Computed values

[r²SCAN+D3(BJ)] BiSeBr (P21/m) (remark: without LO-TO splitting): highest zone-center phonon = 183 cm-1 [observed: BiSeBr (Pnma): highest zone-centre phonon 180 cm⁻¹ (film, Raman)]
[PET-OMat-S (machine-learned potential)] NiGeN2 (P63/mmc): formation energy = 0.5 eV/atom
[DFT (PBEsol)] Cd2SeTe (P4/mmm): theoretical band gap = 0.0 eV
[HISS] Pd3PtAg4 (#21): theoretical band gap = 0.0 eV
[MS2] zinc-blende BP (#216): theoretical band gap = 1.7 eV [observed: band gap 2.1 eV]
[DFT (PBEsol)] ZnCdSSe (#26): formation energy = -0.7 eV/atom
[DFT (PBEsol)] AgLu2AsSe2 (I-4m2): hole mass (harmonic mean over directions) = 0.749 m_e, shear modulus (Hill average) = 6.42 GPa, Young's modulus (Hill average) = 18.50 GPa, elastic constant C11 = 71.98 GPa, elastic constant C12 = 48.69 GPa
[LDA (VWN)] BaPtGa3 (I4mm): density of states within about 0.2 eV of the Fermi level = 0.496 states/eV per atom
[optPBE-vdW] MgLa2SnO6 (#148), +1.6% [0001] uniaxial strain: energy relative to the unstrained cell = 1.847 meV/atom, uniaxial stress, positive in tension = 2.973 GPa
[DFT-LDA] TaZn6Al (P4/mmm): density of states within about 0.2 eV of the Fermi level = 0.360 states/eV per atom
[r2SCAN meta-GGA] LiCd2GaS4 (#121), biaxial ε∥ = -1.5%, (001) plane: lowest optical phonon at the zone centre (negative if imaginary) = 67.90 cm⁻¹
[r²SCAN+D3(BJ)] AgAlS2 (#156), under biaxial strain of +1% in the (10-10) plane, other dimensions fixed: energy relative to the unstrained cell = 2.443 meV/atom, mean in-plane stress, positive in tension = 2.109 GPa